{"formula": "Mg₂ZrAlB₈", "sg": "No. 191", "xc": "r²SCAN", "maximum phonon frequency ω_max at the Gamma point (no NAC) [cm-1]": 866}
{"formula": "NaPd4Sn4", "sg": "I4/m", "xc": "r²SCAN", "maximum phonon frequency ω_max at the Gamma point (no NAC) [cm-1]": 208, "wavenumber of the softest optical phonon [cm-1]": -15}
{"formula": "CoBe₂Al₄", "sg": "No. 63", "xc": "r²SCAN", "maximum phonon frequency ω_max at the Gamma point (no NAC) [cm-1]": 541, "wavenumber of the softest optical phonon [cm-1]": 23, "root mean square phonon frequency ω_rms [cm-1]": 293}
{"formula": "SiO₂", "sg": "No. 137", "xc": "r²SCAN", "maximum phonon frequency ω_max at the Gamma point (no NAC) [cm-1]": 1199, "expt.": "SiO2 (P42/mnm): highest zone-centre phonon 966.2 cm⁻¹ (Raman)"}